Calculated properties

monoclinic NaLi5BeTe4 in C2/c was studied in optB86b-vdW, where its V/N equals 24 Å³/atom.

hexagonal TiMo2In2C2 in P63/mmc was studied in PBEsol, where its V/N equals 14 Å³/atom.

Within r2SCAN, tetragonal Ba2YCu3O6 is found to have a V/N of 14 Å³/atom. In experiments on Ba2YCu3O6 (P4/mmm), the volume is 14.75 Å³/atom (diffraction).

Within r²SCAN+rVV10, Mg8Hg22BeRhSe32 in P1 is found to have a V/N of 28 Å³/atom.